Simulation summary

With DFT-PBEsol, we obtain for β-CsCl a volume per atom of 40.9 A^3/atom. When CsCl (Fm-3m) is measured, the volume is 43.24 Å³/atom (diffraction).